Computed values

According to DFT (PBEsol), delafossite CuGaO2 has a polycrystalline shear modulus in the Voigt-Reuss-Hill approximation of 62.49 GPa, a Young's modulus (Voigt–Reuss–Hill average) of 166.7 GPa, a C11 of 243.8 GPa, a C12 of 86.85 GPa and a C13 of 108.1 GPa.
According to DFT (PBEsol), monoclinic HfTi2SiO8 (space group Pm, no. 6) has a calculated Eg of 1.73 eV.
At the rev-vdW-DF2 level, trigonal ordered Ge0.25Si0.75 (space group P3m1, no. 156) (at 8 GPa) shows a calculated Eg of 0.15 eV.
According to PET-MAD-S 1.6+D3(BJ) (machine-learned potential), trigonal Te (ε_biax = -0.8% in the (0001) plane) (remark: without LO-TO splitting) has a maximum zone-center phonon frequency (no LO-TO splitting) of 135 cm⁻¹. In experiments on unstrained Te (crystalline tellurium (helical chains), P3121), the highest zone-centre phonon is 144 cm⁻¹ (Raman spectroscopy).
According to SevenNet-0 (machine-learned potential), tetragonal Ru-Ni-Al compound RuNi6Al (space group P4/mmm, no. 123) (under uniaxial strain of +0.8% in the [110] direction) has a volume per atom of 11.4 Å^3/atom.
At the DFT-LDA level, WMoS3Te (space group P3m1) (+2% biaxial strain in the (0001) plane) shows a volume per atom of 19.1 Å^3/atom.
According to DFT-LDA, monoclinic NiPdGeSi (space group Pm, no. 6) has an average nearest-neighbor distance at the 10-coordinate Ni site of 2.532 Å.
According to PBE+D3(BJ), trigonal Li2Ag4O3 (lithium silver oxide) (space group P-3m1, no. 164) has a lattice parameter a of 3.082 Å, a lattice constant c of 13.65 Å, a ρ of 7.298 g/cm^3 and an average nearest-neighbor distance of 2.170 Å.